DFT results

BaCdO2 (R-3m); r2SCAN (remark: without LO-TO splitting); top zone-centre optical mode: 422 cm^-1
BiY$_{2}$O$_{2}$ (I4/mmm), (100)-plane biaxial strain: +2.4%; PBEsol (remark: without LO-TO splitting); top zone-centre optical mode: 531 cm^-1
Sb$_{2}$AsS$_{2}$ (C2/m), P = 1 GPa; r2SCAN+D3(BJ) (remark: without LO-TO splitting); top zone-centre optical mode: 331 cm^-1
GaMg$_{3}$La$_{4}$ (R$\bar{3}$m), +3% axial strain in the [1$\bar{1}$00] direction; r2SCAN (remark: without LO-TO splitting); top zone-centre optical mode: 202 cm^-1
GaZr$_{4}$O$_{2}$S (P$\bar{6}$m2); PBEsol (remark: without LO-TO splitting); top zone-centre optical mode: 428 cm^-1
Al$_{2}$TeSe$_{4}$ (I4/m), -3% axial strain in the [110] direction; PBEsol (remark: without LO-TO splitting); top zone-centre optical mode: 401 cm^-1
brookite (titanium dioxide), under +4.5% shear between [100] and [001]; CHGNet 0.3.0 (machine-learned potential) (remark: without LO-TO splitting); top zone-centre optical mode: 798 cm^-1; vs measured: unstrained TiO2 (rutile, P42/mnm): highest zone-centre phonon 826 cm⁻¹ (Raman)
CdSb$_{2}$ (I4$_{1}$22), (110)-plane biaxial strain: +1.5%; PBEsol (remark: without LO-TO splitting); top zone-centre optical mode: 168 cm^-1
zirconia (R$\bar{3}$m); r2SCAN+D3(BJ) (remark: without LO-TO splitting); top zone-centre optical mode: 573 cm^-1; vs measured: ZrO2 (monoclinic, P21/c): highest zone-centre phonon 753 cm⁻¹ (powder, Raman spectroscopy)
AlMnW (I4mm), with the lattice vectors of CrMnAl; r2SCAN (remark: without LO-TO splitting); top zone-centre optical mode: 448 cm^-1
CuPt$_{2}$Y (P4/mmm); N12 (remark: without LO-TO splitting); top zone-centre optical mode: 204 cm^-1
ordered NaSn$_{0.5}$Ge$_{0.5}$I$_{3}$ (R3); PBEsol (remark: without LO-TO splitting); top zone-centre optical mode: 146 cm^-1
NiPdZn2As2 (P-4m2), -1.5% uniaxial strain along [100]; PET-OMat-S (machine-learned potential) (remark: without LO-TO splitting); top zone-centre optical mode: 222 cm^-1
AlMoNb$_{4}$ (P4/mmm); PET-MAD-S 1.6 (machine-learned potential) (remark: without LO-TO splitting); top zone-centre optical mode: 307 cm^-1
AuS$_{2}$Cl (C222$_{1}$), with the lattice vectors of AuS$_{2}$Br; BEEF-vdW (remark: without LO-TO splitting); top zone-centre optical mode: 619 cm^-1
MnPtCu2 (I4/mmm), +1.5% uniaxial strain along [110]; PET-OMat-S (machine-learned potential) (remark: without LO-TO splitting); top zone-centre optical mode: 227 cm^-1